Simulation summary

| Crystal | Space group | System | Theory | Remark | Result | lab value |
|---|---|---|---|---|---|---|
| hexagonal SrZn5 | P6/mmm | fixed LaZn5 cell | LDA (VWN) | - | electronic density of states near the Fermi level (within about 0.2 eV) 0.386 states/eV per atom | - |
| orthorhombic Sr2PdS3 | Immm | - | DFT (LDA) | - | electronic density of states near the Fermi level (within about 0.2 eV) 0.428 states/eV per atom | - |
| rhombohedral InAlNSb | R3m | fixed InGaNSb cell | DFT-PBEsol | - | electronic density of states near the Fermi level (within about 0.2 eV) 0.242 states/eV per atom; Drude ħω_p (rms average over x, y and z) 3.086 eV; basal-plane Drude plasma energy ħω_p 3.449 eV; c-axis Drude plasma frequency 2.187 eV; directionally averaged resistivity–mean free path product 33.16 10⁻¹⁶ Ω m²; product of resistivity and electron mean free path in the ab plane 27.40 10⁻¹⁶ Ω m² | - |
| tetragonal RuCoSi2 | P4/mmm | - | DFT (LDA) | - | electronic density of states near the Fermi level (within about 0.2 eV) 0.457 states/eV per atom; average Fermi velocity 3.887 10⁵ m/s | - |
| Heusler ZrAu2In | Fm-3m | - | LDA (VWN)+SOC | - | electronic density of states near the Fermi level (within about 0.2 eV) 0.349 states/eV per atom | - |
| rock-salt NbC | Fm-3m | at 5 GPa | DFT-PBEsol | - | electronic density of states near the Fermi level (within about 0.2 eV) 0.354 states/eV per atom; average Fermi velocity 8.268 10⁵ m/s; Drude ħω_p (rms average over x, y and z) 7.665 eV; directionally averaged resistivity–mean free path product 6.994 10⁻¹⁶ Ω m² | - |
| rock-salt LaS | Fm-3m | at 1.5 GPa | DFT (r2SCAN) | - | electronic density of states near the Fermi level (within about 0.2 eV) 0.538 states/eV per atom; average Fermi velocity 7.408 10⁵ m/s; Drude ħω_p (rms average over x, y and z) 5.915 eV; directionally averaged resistivity–mean free path product 11.14 10⁻¹⁶ Ω m² | - |
| Mo | - | ε_[111] = +3%, uniaxial | DFT-PBEsol | - | electronic density of states near the Fermi level (within about 0.2 eV) 0.618 states/eV per atom; average Fermi velocity 8.087 10⁵ m/s; Drude ħω_p (rms average over x, y and z) 8.716 eV; basal-plane Drude plasma energy ħω_p 8.686 eV; c-axis Drude plasma frequency 8.777 eV; directionally averaged resistivity–mean free path product 5.950 10⁻¹⁶ Ω m² | Mo (Im-3m): product of resistivity and mean free path 6.2 10⁻¹⁶ Ω m² (film, 295 K, by Fuchs' model, Fuchs-Sondheimer fit of resistivity against thickness); unstrained Mo (Im-3m): plasma energy 7.5 eV, plasma energy 5.78 eV (from infrared Drude fit, optical) |
| rock-salt ScS | - | - | DFT-PBEsol | - | electronic density of states near the Fermi level (within about 0.2 eV) 0.505 states/eV per atom; average Fermi velocity 7.514 10⁵ m/s; Hill shear modulus 60.21 GPa; E_Hill 153.0 GPa; elastic tensor component C11 274.2 GPa; elastic tensor component C12 29.33 GPa | - |
| Pt | - | ε_[110] = +3%, uniaxial | DFT-PBEsol | - | electronic density of states near the Fermi level (within about 0.2 eV) 1.716 states/eV per atom; average Fermi velocity 4.407 10⁵ m/s; Drude ħω_p (rms average over x, y and z) 8.905 eV; directionally averaged resistivity–mean free path product 3.578 10⁻¹⁶ Ω m²; energy difference ΔE with respect to the unstrained lattice 5.329 meV atom⁻¹; uniaxial stress (tension positive) 3.234 GPa | unstrained Pt (Fm-3m): plasma energy 5.1 eV |
| rock-salt YAs | Fm-3m | -3% biaxial strain in the (001) plane | DFT-PBE | - | electronic density of states near the Fermi level (within about 0.2 eV) 0.114 states/eV per atom; energy difference ΔE with respect to the unstrained lattice 30.68 meV atom⁻¹; mean in-plane normal stress in the tension-positive convention -7.136 GPa | - |
| tetragonal GaAl2AsN4 | I-42m | - | DFT-PBE | - | electronic density of states near the Fermi level (within about 0.2 eV) 0.102 states/eV per atom | - |
| cubic Sc3AlN | Pm-3m | - | DFT (r2SCAN) | - | electronic density of states near the Fermi level (within about 0.2 eV) 0.459 states/eV per atom; Drude ħω_p (rms average over x, y and z) 3.103 eV; directionally averaged resistivity–mean free path product 18.72 10⁻¹⁶ Ω m² | - |
| trigonal Pt2Cu3 | P-3m1 | - | DFT-PBEsol | doubtful | electronic density of states near the Fermi level (within about 0.2 eV) 0.713 states/eV per atom | - |
| LaGe2 | I4/mmm | - | DFT (r2SCAN) | - | electronic density of states near the Fermi level (within about 0.2 eV) 0.401 states/eV per atom; average Fermi velocity 7.319 10⁵ m/s | - |
| α-ThSi2-type LaSi2 | - | fixed SrSi2 cell | DFT (r2SCAN) | - | electronic density of states near the Fermi level (within about 0.2 eV) 0.429 states/eV per atom; Drude ħω_p (rms average over x, y and z) 4.725 eV; basal-plane Drude plasma energy ħω_p 4.811 eV; c-axis Drude plasma frequency 4.548 eV; directionally averaged resistivity–mean free path product 15.46 10⁻¹⁶ Ω m²; product of resistivity and electron mean free path in the ab plane 14.88 10⁻¹⁶ Ω m² | - |
| rock-salt TiC | Fm-3m | +1.2% biaxial strain in the (001) plane | DFT-PBE | - | electronic density of states near the Fermi level (within about 0.2 eV) 0.151 states/eV per atom; average Fermi velocity 5.656 10⁵ m/s; energy difference ΔE with respect to the unstrained lattice 5.024 meV atom⁻¹; mean in-plane normal stress in the tension-positive convention 6.405 GPa | - |
| rock-salt LaTe | Fm-3m | - | DFT-PBE | - | electronic density of states near the Fermi level (within about 0.2 eV) 0.721 states/eV per atom; average Fermi velocity 6.214 10⁵ m/s; Hill shear modulus 21.75 GPa; E_Hill 57.69 GPa; elastic tensor component C11 139.9 GPa; elastic tensor component C12 12.98 GPa | - |
| B2 MgY | - | - | DFT-PBEsol | - | electronic density of states near the Fermi level (within about 0.2 eV) 1.262 states/eV per atom; average Fermi velocity 3.015 10⁵ m/s; Drude ħω_p (rms average over x, y and z) 3.794 eV; directionally averaged resistivity–mean free path product 11.24 10⁻¹⁶ Ω m² | - |
| TiAgAl2 | P3m1 | - | DFT (LDA) | - | electronic density of states near the Fermi level (within about 0.2 eV) 0.899 states/eV per atom; average Fermi velocity 2.440 10⁵ m/s; Drude ħω_p (rms average over x, y and z) 3.902 eV; basal-plane Drude plasma energy ħω_p 4.051 eV; c-axis Drude plasma frequency 3.586 eV; directionally averaged resistivity–mean free path product 10.86 10⁻¹⁶ Ω m² | - |
| hexagonal ScC2 | P6/mmm | - | DFT-PBEsol | - | electronic density of states near the Fermi level (within about 0.2 eV) 0.336 states/eV per atom; average Fermi velocity 6.533 10⁵ m/s; Drude ħω_p (rms average over x, y and z) 7.261 eV; basal-plane Drude plasma energy ħω_p 6.902 eV; c-axis Drude plasma frequency 7.929 eV; directionally averaged resistivity–mean free path product 6.990 10⁻¹⁶ Ω m² | - |
| cubic Laves phase YRh2 | - | - | DFT-PBEsol | - | electronic density of states near the Fermi level (within about 0.2 eV) 0.556 states/eV per atom; Hill shear modulus 73.00 GPa; E_Hill 192.0 GPa; elastic tensor component C11 244.2 GPa; elastic tensor component C12 137.9 GPa; elastic tensor component C44 90.27 GPa | - |
| tetragonal Ti2RuMo | P4/mmm | - | DFT (LDA) | - | electronic density of states near the Fermi level (within about 0.2 eV) 0.715 states/eV per atom; average Fermi velocity 5.364 10⁵ m/s | - |
| hexagonal NaIn2 | P6_3/mmc | - | PW91 | - | electronic density of states near the Fermi level (within about 0.2 eV) 0.323 states/eV per atom | - |
| hexagonal AgCu2Al | P-6m2 | fixed AgCu2Sn cell | DFT (r2SCAN) | - | electronic density of states near the Fermi level (within about 0.2 eV) 0.344 states/eV per atom; Drude ħω_p (rms average over x, y and z) 7.678 eV; basal-plane Drude plasma energy ħω_p 7.876 eV; c-axis Drude plasma frequency 7.265 eV; directionally averaged resistivity–mean free path product 9.203 10⁻¹⁶ Ω m²; product of resistivity and electron mean free path in the ab plane 8.822 10⁻¹⁶ Ω m² | - |
| ZrHf3C4 | Pmmm | - | MS2 | - | electronic density of states near the Fermi level (within about 0.2 eV) 0.133 states/eV per atom | - |
| AlB2-type NbB2 | - | - | r2SCAN+D3(BJ) | - | electronic density of states near the Fermi level (within about 0.2 eV) 0.317 states/eV per atom; average Fermi velocity 8.709 10⁵ m/s | - |
| tetragonal TiNbC2 | P4/mmm | - | DFT-PBEsol | - | electronic density of states near the Fermi level (within about 0.2 eV) 0.317 states/eV per atom; average Fermi velocity 6.435 10⁵ m/s; Hill shear modulus 220.7 GPa; E_Hill 530.2 GPa; elastic tensor component C11 577.5 GPa; elastic tensor component C12 195.7 GPa | - |
| rhombohedral ReB2 | R-3m | - | DFT-PBEsol | - | electronic density of states near the Fermi level (within about 0.2 eV) 0.273 states/eV per atom; Drude ħω_p (rms average over x, y and z) 6.095 eV; basal-plane Drude plasma energy ħω_p 6.399 eV; c-axis Drude plasma frequency 5.436 eV; directionally averaged resistivity–mean free path product 9.648 10⁻¹⁶ Ω m²; product of resistivity and electron mean free path in the ab plane 8.621 10⁻¹⁶ Ω m² | - |
| ε-HfH2 | I4/mmm | +0.8% biaxial strain in the (001) plane | DFT (LDA) | - | electronic density of states near the Fermi level (within about 0.2 eV) 0.152 states/eV per atom; average Fermi velocity 5.397 10⁵ m/s; Drude ħω_p (rms average over x, y and z) 4.128 eV; basal-plane Drude plasma energy ħω_p 4.081 eV; c-axis Drude plasma frequency 4.219 eV; directionally averaged resistivity–mean free path product 18.75 10⁻¹⁶ Ω m² | - |
| trigonal Hf2NbC2N | P3m1 | - | DFT (LDA) | - | electronic density of states near the Fermi level (within about 0.2 eV) 0.271 states/eV per atom | - |
| hexagonal WC | - | - | DFT (r2SCAN) | - | electronic density of states near the Fermi level (within about 0.2 eV) 0.129 states/eV per atom; Drude ħω_p (rms average over x, y and z) 3.155 eV; basal-plane Drude plasma energy ħω_p 3.183 eV; c-axis Drude plasma frequency 3.098 eV; directionally averaged resistivity–mean free path product 27.70 10⁻¹⁶ Ω m²; product of resistivity and electron mean free path in the ab plane 26.15 10⁻¹⁶ Ω m² | - |